First-principles data

Formula	Space group	Functional	Volume per atom [Å3/atom]	lab value
orthorhombic CaAg2SiSe4	#23	SevenNet-0 (machine-learned potential)	24.9	-
hexagonal intermetallic CoSn8	#189	PBEsol	24.4	-
Hf2ZrNbN4	P-6m2	PET-MAD-S 1.6 (machine-learned potential)	11.4	-
orthorhombic potassium metatantalate	#38	PBEsol	12.7	KTaO3 (Pm-3m): volume = 12.69 Å³/atom (298 K, diffraction)
monoclinic intermetallic BaIrRhGa5	#12	r²SCAN	20.2	-
trigonal Ba2H3I	#164	PBEsol	22.4	-
tetragonal CaGa2SiN4	#121	r²SCAN	11.7	-
cubic intermetallic YRhZn4	#216	PBEsol	15.1	-
tetragonal intermetallic FePt2Ni	#119	PBEsol	13.2	-
hexagonal intermetallic VNi3	#194	SevenNet-l3i5 (machine-learned potential)	11.0	VNi3 (I4/mmm): volume = 11.14 Å³/atom (diffraction)
orthorhombic intermetallic PdIn3	#63	PET-OMat-S (machine-learned potential)	22.7	-
tetragonal Ga2VPO8	#81	PBEsol	16.9	-
CoTi2S4	C2/m	SevenNet-l3i5 (machine-learned potential)	15.8	-
monoclinic germylpotassium	#11	PET-OMat-S+D3(BJ) (machine-learned potential)	16.1	-
RuTlF6	R-3m	SevenNet-0 (machine-learned potential)	16.8	-
monoclinic cesium lithium bromide (Cs2Li3Br5)	#12	HSE06	31.9	-